At the SG4 level, C substituting for B in W3B2 (P4/mbm) (1 in 12) shows a N(E) within ~0.4 eV of E_F of 0.436 states/eV per atom.
According to DFT-r2SCAN, a S atom occupying a N lattice site in Hf₃GaN₂ (P6₃/mmc, hexagonal) (on 1 of 16 sublattice sites) has a N(E) within ~0.4 eV of E_F of 0.311 states/eV per atom.
According to DFT-r2SCAN, a neutral Hf vacancy in HfFePtAl (F-43m) (32-atom cell) has a N(E) within ~0.4 eV of E_F of 0.512 states/eV per atom, a spin polarisation near the Fermi level of -5.24 %, a net magnetic moment of the simulation cell (spin only) of 13.17 μB and a largest local magnetic moment (spin contribution) of 2.620 μB.
According to SG4, a neutral Mg-on-Pd antisite in SrMg₄Pd₂ (P4₂/mnm, tetragonal) (28-atom supercell) has a N(E) within ~0.4 eV of E_F of 0.433 states/eV per atom.
At the TM level, IrAl₃ (P6₃/mmc, hexagonal) shows a N(E) within ~0.4 eV of E_F of 0.226 states/eV per atom.
At the TM level, a Ge atom occupying an In lattice site in indium bismuthide (P4/nmm, tetragonal) (on 1 of 16 sublattice sites) shows a N(E) within ~0.4 eV of E_F of 0.354 states/eV per atom.
According to vdW-DF3-opt2, a Cd atom occupying a Pd lattice site (site 4 of 4) in Pt₂Pd₉Cu (P4/mmm, tetragonal) (11.1% Cd substitution) has a N(E) within ~0.4 eV of E_F of 1.268 states/eV per atom.
According to DFT-PBEsol, a vanadium atom occupying a Hf lattice site in HfZr₂Cu (P4/mmm, tetragonal) (on 1 of 8 sublattice sites) has a N(E) within ~0.4 eV of E_F of 0.925 states/eV per atom.
At the DFT-PBEsol level, Zr substituting for V in C15 TaV2 (Fd-3m) (1 in 16) shows a N(E) within ~0.4 eV of E_F of 1.160 states/eV per atom.
At the DFT-PBEsol level, a neutral Ag vacancy in PdAu9Ag2 (P4/mmm) (24-atom cell) shows a N(E) within ~0.4 eV of E_F of 0.316 states/eV per atom.
According to optB88-vdW, Zr₂PdAl₃ (R3̄m, rhombohedral) has a N(E) within ~0.4 eV of E_F of 0.871 states/eV per atom.
According to DFT (LDA), Cu₃SbTe₄ (Pmn2₁, orthorhombic) has a N(E) within ~0.4 eV of E_F of 0.439 states/eV per atom.
According to DFT-r2SCAN, Ti₅TaIr₂ (P4̄m2, tetragonal) has a N(E) within ~0.4 eV of E_F of 1.090 states/eV per atom.
According to DFT-r2SCAN, YIrPtSi₂ (P4/nmm, tetragonal) has a N(E) within ~0.4 eV of E_F of 0.296 states/eV per atom.
According to rSCAN, Zr₆GaSb₂ (P6̄2m, hexagonal) has a N(E) within ~0.4 eV of E_F of 0.430 states/eV per atom.
At the vdW-DF level, a W atom occupying a Zr lattice site (16-fold site) in Zr₄CuN₂ (P2₁/m, monoclinic) (on 1 of 16 sublattice sites) shows a N(E) within ~0.4 eV of E_F of 0.468 states/eV per atom.
According to r²SCAN+D3(BJ), K2AgCuF6 (I4/mmm) has a N(E) within ~0.4 eV of E_F of 0.323 states/eV per atom.
According to mBEEF, TiCoSi (P-62m) has a N(E) within ~0.4 eV of E_F of 0.620 states/eV per atom.
At the rMS-RPBEl level, a Mo atom occupying a Cr lattice site in C15 TaCr₂ (on 1 of 16 sublattice sites) shows a N(E) within ~0.4 eV of E_F of 0.985 states/eV per atom.
At the DFT-HSE06 level, a Pt atom occupying an Ir lattice site in D019 WIr₃ (on 1 of 18 sublattice sites) shows a N(E) within ~0.4 eV of E_F of 0.452 states/eV per atom.
At the SCAN+rVV10 level, WV₂O₆ (P4₂/mnm, tetragonal) shows a N(E) within ~0.4 eV of E_F of 0.306 states/eV per atom, a spin polarisation near the Fermi level of 99.04 % and a largest local magnetic moment (spin contribution) of 1.786 μB. Experiment gives it an ordered moment of 0.9 μB (for V, neutron powder diffraction).
At the DFT-r2SCAN level, La2Pt4CuSi3 (C222) shows a N(E) within ~0.4 eV of E_F of 0.479 states/eV per atom.
At the optB88-vdW level, a Cl atom occupying a Te lattice site (site 1 of 4) in Pt₅PdTe₁₂ (C2/m, monoclinic) (on 1 of 24 sublattice sites) shows a N(E) within ~0.4 eV of E_F of 0.394 states/eV per atom.
According to BEEF-vdW, V₂GaC MAX phase has a N(E) within ~0.4 eV of E_F of 0.592 states/eV per atom.
At the r²SCAN+SOC level, a Zr atom occupying a Ta lattice site (site 1 of 2) in TiTa₂NbC₄ (P4mm, tetragonal) (on 1 of 8 sublattice sites) shows a N(E) within ~0.4 eV of E_F of 0.301 states/eV per atom.
According to DFT-HSE06, an Ir atom occupying a Pt lattice site (next to 5 Al and 7 Pt) in Pt₅Al₃ (Pbam, orthorhombic) (on 1 of 20 sublattice sites) has a N(E) within ~0.4 eV of E_F of 0.200 states/eV per atom.
At the BLYP level, a Sc atom occupying a Zr lattice site in ZrNbW₄ (F4̄3m, cubic) (on 1 of 4 sublattice sites) shows a N(E) within ~0.4 eV of E_F of 0.573 states/eV per atom.
At the DFT-r2SCAN level, a Ge atom occupying an In lattice site in MnAgIn₂Te₄ (I4̄2m, tetragonal) (on 1 of 8 sublattice sites) shows a N(E) within ~0.4 eV of E_F of 0.271 states/eV per atom, a spin polarisation near the Fermi level of -54.30 %, a net magnetic moment of the simulation cell (spin only) of 17.53 μB and a largest local magnetic moment (spin contribution) of 4.153 μB.
According to DFT-PBEsol, Ge substituting for In (site 2 of 2) in BaIrIn2 (R3m) (1 in 16) has a N(E) within ~0.4 eV of E_F of 0.545 states/eV per atom.
At the DFT-r2SCAN level, MgCuSb (Cmc2₁, orthorhombic) shows a N(E) within ~0.4 eV of E_F of 0.115 states/eV per atom.
According to r²SCAN+SOC, a neutral Nb vacancy in Nb₂PtPd₉ (P4/mmm, tetragonal) (24-atom supercell) (remark: doubtful) has a N(E) within ~0.4 eV of E_F of 0.752 states/eV per atom.
At the vdW-DF-cx level, a neutral Al vacancy (4-fold site) in ScNi₂Al₃ (P6₃/mmc, hexagonal) (48-atom supercell) shows a N(E) within ~0.4 eV of E_F of 0.420 states/eV per atom.